Simulation summary

In3Ga2As5 (R3m), +1.5% biaxial strain in the (0001) plane by revTPSS (remark: doubtful: the gap is so narrow that the bands may be crossed or inverted) => theoretical energy gap 0.06 eV
LiBSnO4 (I-4, #82) by MACE-MPA-0+D3(BJ) (machine-learned potential) => arithmetic mean of the Voigt and Reuss shear moduli 34.30 GPa, modulus of elasticity (Hill average) 90.07 GPa, stiffness matrix element C11 141.2 GPa, stiffness matrix element C12 48.75 GPa, stiffness matrix element C13 64.01 GPa, stiffness matrix element C33 94.56 GPa
RuMn4Ta (F-43m, #216) by HISS => theoretical energy gap 0.00 eV
magnesium gallium selenide (P-42m, #111) by PET-OMAD-S (machine-learned potential) => arithmetic mean of the Voigt and Reuss shear moduli 19.64 GPa, modulus of elasticity (Hill average) 50.61 GPa, stiffness matrix element C11 61.46 GPa, stiffness matrix element C12 43.03 GPa, stiffness matrix element C13 26.35 GPa, stiffness matrix element C33 51.70 GPa
ordered In0.5Al0.5P (P3m1, #156), -1.5% equibiaxial strain in (0001) by DD-RSH-CAM => theoretical minimum direct band gap 2.364 eV; vs measured: In0.5Al0.5P (alloy, F-43m): smallest direct gap 2.61 eV (film, 6e+17 carriers per cm³, p-type cladding layer in laser structure, photoreflectance)
PtH2Br2 (Cmmm, #65) by HSE06+D3(BJ) => arithmetic mean of the Voigt and Reuss shear moduli 13.99 GPa, modulus of elasticity (Hill average) 35.63 GPa, Poisson's ratio (Hill) 0.273
Ni3W4 (P6/mmm, #191) by EAM (force field) (remark: without LO-TO splitting) => highest Γ-point phonon frequency 369 cm^-1
Al2Y2Se (R-3m, #166) by r2SCAN meta-GGA => ρλ along the c-axis 28.82 10⁻¹⁶ Ω m²
CdKSbBr5Cl (P1, #1) by SCAN+rVV10 (remark: doubtful: it includes the strain energy of another functional's geometry) => ΔH_mix relative to KCdSbCl6 (P312) and KCdSbBr6 (P312) -0.680 meV atom⁻¹
VNiSi (Imma) by rev-vdW-DF2 => mean atomic volume 11.8 Å³/atom
TiHfN2Br2 (P2/m, #10) by HSE06+D3(BJ) => mean atomic volume 16.6 Å³/atom
Hg2Cd3MgS6 (P3m1, #156), +0.8% [11-20] uniaxial strain by BEEF-vdW => mean atomic volume 26.5 Å³/atom
Al2GaPd2 (C2/m, #12) by optPBE-vdW => DOS within ~0.4 eV of EF 0.261 states/eV per atom
RhAl6Ge2 (P-62m) by HISS => DOS within ~0.2 eV of EF 0.146 states/eV per atom
Cd6STe5 (C222) by DFT (PBEsol) => formation energy -0.41 eV per atom
Ta2NbWRu2 (Cmmm), +3% uniaxial strain along [001] by PET-OMAD-S (machine-learned potential) => mean atomic volume 16.0 Å³/atom
HfTe (P-6m2, #187) by r2SCAN meta-GGA (remark: without LO-TO splitting) => highest Γ-point phonon frequency 179 cm^-1
AlIn6P5As2 (R3m, #160) by DFT-LDA (remark: doubtful: it includes the strain energy of another functional's geometry) => formation energy -0.25 eV per atom
cubic ceria, -1% equibiaxial strain in (001) by r2SCAN meta-GGA (remark: without LO-TO splitting) => highest Γ-point phonon frequency 452 cm^-1; vs measured: unstrained CeO2 (fluorite, Fm-3m): highest zone-centre phonon 465 cm⁻¹
ThLiNTe (R-3m, #166) by PET-MAD-S 1.6 (machine-learned potential) => stiffness matrix element C44 36.00 GPa, Poisson's ratio (Hill) 0.257, polycrystalline longitudinal sound velocity 3.856 km s⁻¹, polycrystalline shear wave velocity 2.205 km s⁻¹, Debye temperature derived from elastic moduli 262.6 K
AlB5N6 (P3m1, #156), +2.25% equibiaxial strain in (0001) by DFT (PBEsol) => ΔE vs. the undeformed cell 16.65 meV atom⁻¹, mean biaxial stress (tension positive) 17.31 GPa
2-manganese tetraphosphide, -2% equibiaxial strain in (010) by DFT (PBEsol) => lowest Γ-point phonon frequency excluding acoustic modes (imaginary reported as negative) 159.3 cm^-1
HfCrAs2 (P-3m1, #164) by DFT-LDA => net spin moment 0.00 μB per atom
GaZn2CuS4 (I-4, #82) by HISS => theoretical energy gap 3.14 eV
cobalt distannide (I4/mcm, #140) by DFT-LDA => DOS within ~0.2 eV of EF 0.474 states/eV per atom
BSi2Bi (I-42d, #122) by r2SCAN meta-GGA => mass density 5.890 g/cm³, avg. NN distance rNN 2.215 Å, a 5.451 Å, lattice parameter c 10.47 Å, mean distance d_avg of the 4 nearest atoms from the Bi site 2.687 Å
Mo4Mn (R-3m, #166) by PET-OMat-S (machine-learned potential) (remark: not the ground state) => formation energy 0.08 eV per atom
AgCu (Pmma) by LDA (VWN) => DOS within ~0.2 eV of EF 0.319 states/eV per atom, average vF 10.02 10⁵ m/s
AlCa3AsO3 (P63/mmc, #194) by DFT (PBEsol) => effective mass of electrons 0.16 m_e
CuRbS (P63/mmc, #194) by HSE06 hybrid DFT => effective mass of electrons 0.24 m_e
Cs2H2FI3 (Fmm2) by DFT (PBEsol) => effective mass of electrons 0.36 m_e
wurtzite silicon carbide, [11-20]–[1-100] shear strain: +6.75% by PBEsol+D3(BJ) => ε∞ (isotropic average) 7.188, mean long-wavelength refractive index 2.681; vs measured: unstrained SiC (2H, P63mc): electronic permittivity 6.84 (along c), refractive index 2.6686 (at 500 nm)